First-principles data

We ran HISS on Au3Bi (Pmmn) and found that its V/N is 20.7 Å3/atom. When Ti6Y2N (P-3m1) is calculated with mTASK, the density of states within about 0.2 eV of the Fermi energy is 0.838 states/eV per atom. When C5H8O3 (C2/c) is calculated with HSE06+D3, the a-axis length is 11.24 angstrom, the unit-cell parameter b is 6.791 angstrom, the cell parameter along the c axis is 7.273 angstrom, the D_calc is 1.415 g/cc, the average nearest-neighbour interatomic distance is 1.134 angstrom and the β angle of the conventional unit cell is 101.0 °. In the lab, C5H8O3 (C2/c) shows a = 11.321, b = 6.851, c = 7.316 Å (single crystal, 100 K, single-crystal diffraction, on the paper's own axes). When Li2MnCl4 (I-4) (spins parallel) is calculated with HSE06, the computed electronic band gap is 5.84 eV. When Sc3AlO6 (R3) is calculated with r2SCAN, the ΔHf is -3.69 eV per atom. We ran SCAN+rVV10 on Zn2AlBiO6 (R3) and found that its V/N is 10.6 Å3/atom. We ran r2SCAN on Ba3NiRu2Ir3As6 (F222) and found that its distance from iridium to the furthest atom in its first coordination sphere is 2.443 angstrom. We ran PBEsol on VW3O8 (Immm) (-1.2% uniaxial strain along [001]) (remark: doubtful: the cell isn't fully relaxed) and found that its V/N is 10.7 Å3/atom.